## Ni3Ba in R-3m, no. 166, ε_[0001] = +2%, uniaxial
OFR2 results
volume: 19 Å³ per atom

## CdHgSeTe in R3m
GAM results
volume: 36 Å³ per atom

## Ta2BaAs2O11 in R-3m, no. 166, under biaxial strain of +1.2% in the (11-20) plane
PET-MAD-S 1.6 (machine-learned potential) results
volume: 16 Å³ per atom

## GaAl2N3 in P4/nmm, at 5 GPa
r2SCAN results
volume: 8 Å³ per atom

## SrSiNb2O8 in C2/m, no. 12
r2SCAN results
volume: 14 Å³ per atom

## EuGe2-type CaSi2 in P-3m1, no. 164
LDA results
volume: 20 Å³ per atom
experiment: volume 22.25 Å³/atom (diffraction)

## TlK2RbI4 in P2/m, no. 10
PBEsol results
volume: 44 Å³ per atom

## Pb2Sn2SeTe3 in R3m, -0.5% biaxial strain in the (0001) plane
PBEsol0 results
volume: 31 Å³ per atom

## Ra3SrO4 in Cmmm
PBEsol results
volume: 21 Å³ per atom

## InCu4Pd in F-43m, no. 216
PBEsol results
volume: 13 Å³ per atom

## C6N4 in P21/c, no. 14, at p = 0.5 GPa
r2SCAN+D3(BJ) results
volume: 14 Å³ per atom

## In3MgSr in I-4m2, no. 119
PET-MAD-S 1.6 (machine-learned potential) results
volume: 28 Å³ per atom

## Pt2AgAu in P2/m
LDA results
volume: 15 Å³ per atom

## ordered SiS0.5Se1.5 in C2, no. 5
LDA results
volume: 23 Å³ per atom

## ZnAg2SiS4 in Pmn21, no. 31, under biaxial strain of -2% in the (001) plane
PET-OMat-S (machine-learned potential) results
volume: 21 Å³ per atom

## gamma-TeO2 in P212121
r2SCAN results
volume: 16 Å³ per atom
experiment: volume 15.23 Å³/atom (diffraction)